Within r2SCAN+U, Zr2WO6 [P42/nmc, No. 137] is found to have a volume of 10.8 Å3/atom.

Within r²SCAN, Rh2As [Fm-3m, No. 225] is found to have a volume of 15.4 Å3/atom.

Lu3BiMo2O12 [P21/c, No. 14] was studied in r2SCAN+U, where its volume equals 12.3 Å3/atom.

MnScAsO6 [P312, No. 149] was studied in r2SCAN+U, where its volume equals 10.2 Å3/atom.

LaMnSbO [P4/nmm, No. 129] was studied in r²SCAN, where its volume equals 21.7 Å3/atom.

Within r²SCAN, Mg2HfIr2Ag [P4/mmm, No. 123] is found to have a volume of 16.7 Å3/atom.

Within r2SCAN+rVV10, BeF2 (beryllium fluoride) [P42/nmc, No. 137] is found to have a volume of 9.2 Å3/atom. As measured, BeF2 (P6222) has a volume of 12.43 Å³/atom (diffraction).

Within r²SCAN, ZrNb12N [I4/mmm] is found to have a volume of 17.4 Å3/atom.

SiO2 [C2/m] was studied in r2SCAN+U+rVV10, where its volume equals 14.1 Å3/atom. In the lab, SiO2 (P3221) shows a volume of 13.03 Å³/atom (diffraction).

NiPd3O8 [R-3m, No. 166] was studied in r²SCAN, where its volume equals 12.3 Å3/atom.

cinnabar (mercuric sulfide) was studied in r2SCAN+rVV10, where its volume equals 23.8 Å3/atom. In the lab, HgS (P3221) shows a volume of 23.55 Å³/atom (diffraction).

Pd4Si [Cmmm, No. 65] was studied in r²SCAN, where its volume equals 15.2 Å3/atom.

half-Heusler ScNiSb was studied in HSE, where its volume equals 18.6 Å3/atom.

Sr3Nb4O8Te [C2/m] was studied in GGA-PBEsol, where its volume equals 15.3 Å3/atom.

NiHg4As4P6 [F-43m] was studied in r2SCAN+rVV10, where its volume equals 21.2 Å3/atom.

Within r²SCAN, SrMnSbO6 [P312, No. 149] is found to have a volume of 13.6 Å3/atom.

Within r²SCAN, KNaGa2BiSb7 [Pmn21, No. 31] is found to have a volume of 32.6 Å3/atom.

Within r2SCAN+rVV10, CdSn2O5 [C2/c, No. 15] is found to have a volume of 13.0 Å3/atom.

Within r2SCAN+rVV10, CdCl2-type cadmium(II) bromide [R-3m, No. 166] is found to have a volume of 28.8 Å3/atom.

Within r²SCAN, WC-type HfS [P-6m2] is found to have a volume of 17.1 Å3/atom.

Within r²SCAN, RhSn [P213, No. 198] is found to have a volume of 17.1 Å3/atom. In experiments on RhSn (P213), the volume is 16.90 Å³/atom (diffraction).

Ti2CuAl5 [Pmmm] was studied in GGA-PBEsol, where its volume equals 14.8 Å3/atom.

SrMg(TeO3)2 [P21/c, No. 14] was studied in r²SCAN, where its volume equals 14.8 Å3/atom.

Within r²SCAN, Si13As9 [P2/m] is found to have a volume of 25.5 Å3/atom.

Within r²SCAN, Au5InSi [P4/mmm, No. 123] is found to have a volume of 18.1 Å3/atom.

Within r²SCAN, beta-uranium disilicide is found to have a volume of 18.4 Å3/atom. Experiment gives it a volume of 20.08 Å³/atom (diffraction).

ZnTeO3 (zinc tellurite) [Pbca, No. 61] was studied in r2SCAN+rVV10, where its volume equals 14.0 Å3/atom. Experimentally, it has a volume of 14.46 Å³/atom (diffraction).

Within r²SCAN, CsTiWO4(AsO4) [P3] is found to have a volume of 17.9 Å3/atom.

Within r2SCAN+rVV10, Dy6MgSc2HfS14 [Pm, No. 6] is found to have a volume of 20.9 Å3/atom.

Within HSE, Cs2WO3(TeO3) [P21/m, No. 11] is found to have a volume of 23.0 Å3/atom.

cubic Laves phase UOs2 was studied in r²SCAN, where its volume equals 17.7 Å3/atom. Experimentally, UOs2 (Fd-3m) has a volume of 17.68 Å³/atom (diffraction).

Ca4TlPb3 [P4/mmm, No. 123] was studied in r²SCAN, where its volume equals 29.8 Å3/atom.